DFT results

## bismuth telluride (Bi2Te3) (space group P-3c1)
r2SCAN+D4 results
average volume per atom: 37.0 A^3/atom
experimental value: Bi2Te3 (R-3m): volume = 33.87 Å³/atom (diffraction)

## strontium beryllium silicide (SrBeSi) (space group P63/mmc)
r2SCAN+rVV10 results
mass density: 3.22 g cm⁻³
ΔE vs. competing phases: 44 meV/atom
cohesive energy of the solid: 3.89 eV/atom
total DOS at the Fermi energy: 0.22 per eV per atom

## cubic antiperovskite Sr3PbO
DFT-r2SCAN results
formation energy from the elements: -1.67 eV/atom

## monoclinic In2Ge2O7, compare: structure
BEEF-vdW against the same structure relaxed again results
ΔE(BEEF-vdW) vs. the trial's reported lower-lying structure: -32 meV/atom

## Ba2Mg2As2Se (space group R-3m)
DFT-HSE06 results
theoretical bandgap: 1.83 eV

## calcium magnesium telluride (CaMgTe2) (space group I-42d)
HSE06+D3 results
formation energy from the elements: -1.26 eV/atom

## ScCo2 (space group Fd-3m), elements: metals
DFT-r2SCAN results
formation energy E_f of the most favorable swap defect between two different elements: 2.08 eV

## MoIrB (space group Pnma)
DFT-r2SCAN results
mass density: 13.89 g cm⁻³
ΔE vs. competing phases: 107 meV/atom
cohesive energy of the solid: 6.64 eV/atom
total DOS at the Fermi energy: 0.33 per eV per atom